Calculated properties

With PBEsol, we obtain for hexagonal BNi4Y (space group P6/mmm) (under uniaxial strain of +1.5% in the [11-20] direction) an average volume per atom of 12.1 Å3/atom.

With r²SCAN, we obtain for Pt3IrAl4 (space group R3) an average volume per atom of 14.4 Å3/atom.

Calculations on rhombohedral Au4SbSn (space group R3) (external pressure of 4 GPa) with PBE yield an average volume per atom of 20.4 Å3/atom.

Calculations on rhombohedral AlN2Y (space group R-3m) with LDA yield an average volume per atom of 11.1 Å3/atom.

Calculations on monoclinic ordered In0.375Ga0.5Al0.125As (space group Pm) (-1% biaxial strain parallel to (001)) with PBE yield an average volume per atom of 25.5 Å3/atom.

With BLYP, we obtain for orthorhombic ordered W0.5Mo0.5RuCo2 (space group Amm2) (+3% biaxial strain parallel to (001)) an average volume per atom of 13.4 Å3/atom.

With PBE, we obtain for half-Heusler BiNiY (+3% biaxial strain parallel to (001)) an average volume per atom of 23.8 Å3/atom.

With PBEsol, we obtain for tetragonal O2SeV2 (space group I4_1md) (external pressure of 3 GPa) an average volume per atom of 13.3 Å3/atom.

With r²SCAN, we obtain for wurtzite aluminium antimonide an average volume per atom of 29.6 Å3/atom. As measured, AlSb (F-43m) has a volume of 28.86 Å³/atom (diffraction).

With SevenNet-l3i5 (machine-learned potential), we obtain for orthorhombic LaZn2 (space group Imma) (external pressure of 4 GPa) an average volume per atom of 21.1 Å3/atom. In the lab, LaZn2 (Imma) at ambient pressure shows a volume of 23.00 Å³/atom (diffraction).

With PET-MAD-S 1.6+D3(BJ) (machine-learned potential), we obtain for monoclinic Cd2Te3Zn (space group Cm) (Cm-type ordering) an average volume per atom of 32.2 Å3/atom.

With r2SCAN+rVV10, we obtain for SeS2 (space group C2) (+2% biaxial strain in the (010) plane) an average volume per atom of 25.7 Å3/atom.

With PET-OMat-S (machine-learned potential), we obtain for rhombohedral IrO3Ti (space group R3c) (external pressure of 5 GPa) an average volume per atom of 10.7 Å3/atom.

Calculations on cubic ordered SrHf0.5Zr0.5O3 (space group Fm-3m) (external pressure of 5 GPa) with PET-OMAD-S+D3(BJ) (machine-learned potential) yield an average volume per atom of 13.3 Å3/atom.

With RPBE, we obtain for tetragonal scandium oxysulphide (Sc2O2S) (space group I4/mmm) an average volume per atom of 14.8 Å3/atom. In the lab, Sc2O2S (P63/mmc) shows a volume of 13.43 Å³/atom (diffraction).

Calculations on trigonal CdMgSe3Zn (space group P3m1) with PET-OMAD-S+D3(BJ) (machine-learned potential) yield an average volume per atom of 24.7 Å3/atom.